DFT results

ordered ZnS₀.₅Te₀.₅ [R3m]; PBEsol; V/N: 23.4 A^3/atom
Br1 Cl3 Cs2 I2 Sn1 [Fmm2], +1% equibiaxial strain in (100); PBEsol; V/N: 36.1 A^3/atom
ordered AlSb₀.₅As₀.₅ [P-4m2], 1/1 SL; PBEsol; V/N: 25.9 A^3/atom
Cd1 Ni2 Pt3 [P4/mmm]; r²SCAN (remark: doubtful); V/N: 14.4 A^3/atom
Ca6ZrSe8 [Fm-3m], -1.5% biaxial strain in the (001) plane; PBEsol; V/N: 25.7 A^3/atom
As1 B3 N2 [P3m1], 2 GPa; GFN1-xTB (tight binding); V/N: 8.3 A^3/atom
zinc-blende silver monobromide; MS0; V/N: 30.7 A^3/atom; vs experiment: AgBr (Fm-3m): volume 24.04 Å³/atom (diffraction)
Ga3AlP2As2 [Pmm2], at 1.5 GPa; PET-OMAD-S (machine-learned potential); V/N: 21.0 A^3/atom
CuAu-ordered Ga₀.₅Al₀.₅N [P-4m2], 10 GPa; PET-MAD-S 1.6 (machine-learned potential); V/N: 10.4 A^3/atom
cadmoselite (cadmium(II) selenide), 6 GPa; Stillinger-Weber (force field); V/N: 25.1 A^3/atom; vs experiment: CdSe (P63mc) at ambient pressure: volume 28.05 Å³/atom (diffraction)
Ca1 S4 Zn3 [Amm2]; r²SCAN-L; V/N: 22.1 A^3/atom
NbNi [P4/nmm]; HISS; V/N: 14.1 A^3/atom
ditantalum pentoxide [Cmmm], initial symmetry P2/m; PBEsol; V/N: 13.8 A^3/atom; vs experiment: Ta2O5 (Pmmm): volume 12.73 Å³/atom (diffraction)
Ti2MoSb [P4/mmm]; MACE-MPA-0 (machine-learned potential); V/N: 17.1 A^3/atom
kotulskite (palladium monotelluride) [P6₃/mmc], +2.4% axial strain in the [1-100] direction; LDA; V/N: 20.5 A^3/atom; vs experiment: unstrained PdTe (P63/mmc): volume 21.17 Å³/atom (diffraction)
GaBP2 [P-4m2]; optPBE-vdW; V/N: 16.1 A^3/atom
In2 Mg1 Se6 Zn2 [P1]; MACE-MPA-0 (machine-learned potential); V/N: 27.5 A^3/atom
Al3 Hg1 Sc6 Zn2 [Cmmm]; PBEsol; V/N: 18.9 A^3/atom
Ca1 La1 Pd1 Zn2 [Imm2]; r²SCAN; V/N: 22.5 A^3/atom
ilmenite-type zinc metasilicate; HSE06; V/N: 9.0 A^3/atom; vs experiment: ZnSiO3 (C2/c): volume 11.05 Å³/atom (diffraction)
Co1 Si1 Ta4 [I422], -1.6% axial strain in the [110] direction; HSE06; V/N: 15.5 A^3/atom
Al2Sc3N5 [C2/m]; r²SCAN; V/N: 10.2 A^3/atom
Bi1 Ca2 Cs2 Sb1 [P4mm]; rev-vdW-DF2; V/N: 44.5 A^3/atom
Sb3 Se2 [R-3m]; LDA; V/N: 26.4 A^3/atom